Cd2Si2As3P (C2)
functional: DFT (PBEsol)
bulk modulus B_0: 71 GPa

Hf2PdH2 (I4/mmm)
functional: rev-vdW-DF2
density of states N(E) averaged over approximately E_F ± 0.2 eV: 0.685 states/eV per atom

Pb3Sn2Se4Te(11-20) surface (R3m), 8.6 Å film
functional: HSE06 hybrid DFT
CBM depth below vacuum: 3.44 eV

Pt6AuIn (P4/mmm), Ag replacing Pt (AgPt) (next to 4 Au and 8 Pt), 1 in 24
functional: SOGGA
density of states N(E) averaged over approximately E_F ± 0.4 eV: 0.835 states/eV per atom

Sb4O5Br2 (P21/c)
functional: DD-PBE0
theoretical widest DOS gap near the Fermi level E_F: 3.639 eV
theoretical energy gap between occupied and unoccupied states: 3.639 eV
observed: band gap = 3.4 eV (powder, UV-vis absorption edge)

AgInGeO4 (I-4)
functional: DFT (PBEsol)
bulk modulus B_0: 62 GPa

Au2Pd3Sn2 (C2/m), (001) surface, 13.1 Å film
functional: r2SCAN+SOC
surface energy: 0.87 J/m²

Pd7Cu4Ga (P-3m1), (10-10) surface, 7.3 Å film
functional: HISS
theoretical VBM–CBM gap: 0.00 eV

NbPd8, (100) film, about 8 Å thick ({110} on the underlying cubic axes), with Pt for the outermost Pd
functional: HSE06 hybrid DFT
density of states N(E) averaged over approximately E_F ± 0.2 eV: 0.802 states/eV per atom

ZrB2 (P-3m1), Na replacing Zr (NaZr), 1 in 18
functional: PET-OMAD-S (machine-learned potential)
ΔE_sub: 4.42 eV

CaPb2Br6, neutral Pb monovacancy (VPb) in a sheet, 27-atom cell
functional: HISS
VBM depth below vacuum: 7.82 eV

Sc3VRu4(110) surface (P4/mmm), 6.6 Å film
functional: HSE06 hybrid DFT
WF: 4.25 eV